Computed values

LaMg3As3 in R3m by DFT-HSE06 → computed smallest direct gap 1.72 eV
NaB2F7 in C2 by DFT-HSE06 → computed smallest direct gap 10.63 eV
LiAlO2 in I-42d by DFT-HSE06 → computed smallest direct gap 7.15 eV, mass per unit volume 2.72 g cm⁻³, ΔE vs. competing phases 24 meV per atom [experiment: LiAlO2 (γ, P41212): density 2.55 g/cm³]
K2AgP in Cmcm by HSEsol → computed smallest direct gap 1.86 eV, mass per unit volume 3.28 g cm⁻³, ΔE vs. competing phases -41 meV per atom
Cs3Cr2Br3Cl6 in R3m by DFT-PBE → computed smallest direct gap 1.69 eV
PdICl in P21/c by DFT-HSE06 → computed smallest direct gap 1.70 eV
NiFe4Ti3O12 in P1 by r²SCAN+U → computed smallest direct gap 0.91 eV
BaSrPb in F-43m by DFT-HSE06 → computed smallest direct gap 0.68 eV
Ga2SeS in P63mc by DFT-HSE06 → computed smallest direct gap 2.25 eV
BiNbO4 in Cmc21 by DFT-HSE06 → computed smallest direct gap 3.92 eV [experiment: BiNbO4 (P-1): band gap 3.36 eV (powder, diffuse reflectance)]
KCO2F in P21/m by PBE0 → computed smallest direct gap 7.77 eV, mass per unit volume 1.97 g cm⁻³, ΔE vs. competing phases 18 meV per atom
K3InBr4 in R3m by DFT-HSE06 → computed smallest direct gap 2.72 eV
CeMgF6 in R-3 by r²SCAN+rVV10 → computed smallest direct gap 3.22 eV
TaO2 in P21/c by DFT-HSE06 → computed smallest direct gap 1.37 eV [experiment: TaO2 (P42/mnm): band gap 0.3 eV (film, spectroscopic ellipsometry)]
TlCu3S2 in P-3m1 by DFT-HSE06 → computed smallest direct gap 1.98 eV, mass per unit volume 5.14 g cm⁻³, ΔE vs. competing phases -19 meV per atom
SbAs3Se6 in P21 by DFT-HSE06 → computed smallest direct gap 1.41 eV
rutile FeF2 by r²SCAN+U → computed smallest direct gap 3.10 eV
K2NaAlH5 in C2 by DFT-HSE06 → computed smallest direct gap 0.78 eV
OsAsP in Pmn21 by DFT-HSE06 → computed smallest direct gap 1.74 eV
LuGeTaO6 in P312 by DFT-HSE06 → computed smallest direct gap 5.22 eV, mass per unit volume 8.16 g cm⁻³, ΔE vs. competing phases 55 meV per atom
NaAlSiS4 in I-4 by DFT-HSE06 → computed smallest direct gap 4.94 eV, mass per unit volume 2.14 g cm⁻³
SrZnSi2N4 in P-62c by DFT-HSE06 → computed smallest direct gap 3.29 eV
Ba4Gd2Co2O11 in Cm by DFT-r2SCAN → computed smallest direct gap 1.48 eV
Li2Fe4O7 in P21 by r²SCAN+U → computed smallest direct gap 2.72 eV